Crystal, Space group, System, Method, Remark, Result, experiment
SiC, Cm, -, GFN1-xTB (tight binding), -, atomic volume 11.2 Å³/atom, "SiC (24-layer polytype, R3m): volume = 10.37 Å³/atom (diffraction)"
Bi4TeSe3, R-3m, -1% biaxial strain in the (0001) plane, PBEsol, -, lattice parameter a 4.569 Å; lattice parameter c 37.28 Å; D_calc 8.871 g/cm³; mean NN distance 3.040 Å; shortest center-to-vertex distance in the Te coordination polyhedron 3.178 Å; maximum first-shell Te–neighbour separation r_max 3.178 Å, -
CsRbBi2F8, P2/m, -, PBE0@PBE, "doubtful: the k-points may have missed a band edge, or a crossing of bands", theoretical minimum direct band gap 6.861 eV, -
InAsO4, Cmcm, -, PBE, -, electron effective mass m* 0.29 m_0, -
CrBr2, C2/m, at 3 GPa, rVV10, not the ground state, modulus of rigidity (Hill average) 14.96 GPa; Young's modulus (Voigt–Reuss–Hill average) 39.89 GPa; max. atomic spin moment ms 3.464 μ_B; Voigt-Reuss-Hill Poisson ratio ν_VRH 0.333, -
α-Sn, Fd-3m, -, PBEsol, -, atomic volume 35.5 Å³/atom, volume = 34.19 Å³/atom (diffraction)
Pb6Cd2S3Se5, Pm, -, r2SCAN, -, theoretical minimum direct band gap 0.883 eV, -
GeSi2N4, Imma, +0.8% biaxial strain in the (001) plane, PBE, -, frequency of the lowest Γ-point optical mode (negative values denote imaginary frequencies) 170.4 cm⁻¹, -
InAlSe2, Cm, -2% uniaxial strain along [100], PBE0@PBE, -, theoretical band-gap energy 2.53 eV, -
Sn4SSeTe2, P2/m, -, r2SCAN, -, theoretical band-gap energy 0.00 eV, -
Cu2BiSb, P-6m2, -3% biaxial strain in the (0001) plane, PBE, -, lattice parameter a 4.180 Å; lattice parameter c 5.340 Å; D_calc 9.407 g/cm³; mean NN distance 2.653 Å; shortest center-to-vertex distance in the Sb coordination polyhedron 2.729 Å; maximum first-shell Sb–neighbour separation r_max 2.729 Å, -
W3ReS5Se3, P3m1, -, optB88-vdW, -, magnetic moment 0.00 μ_B/atom, -